Simulation summary

Compound  Symmetry  System  Functional  Ionisation energy [eV]  expt.
MgO  Fm-3m  (110) surface, 18.0 Å film  LAK  4.95  MgO (Fm-3m): ionisation energy 6.7 eV (MIES)
HfZrO4  Pmmn  (100) facet, 3.6 Å slab  PBE  6.19  -
CsRbH2  R-3m  (11-20) facet, 8.6 Å slab  PBE+D4  2.98  -
C  Fd-3m  (110) facet, 12.6 Å thick hydrogen-passivated film  PBEsol  3.01  -
alpha-GeSe  -  freestanding sheet, 3-layer-thick film  optB88-vdW  4.74  GeSe (orthorhombic (GeS-type, Pnma)): ionisation energy 5.47 eV (photoemission)
TaNbAs2  Imm2  (010) facet, 3.4 Å slab  LDA  5.16  -
NbNO  I4_1md  (110) facet, 7.0 Å slab  LDA  6.63  -
B2 KCl  Pm-3m  (110) surface, 16.3 Å film  PBE  5.57  KCl (Fm-3m): ionisation energy 8.72 eV (photoelectric threshold)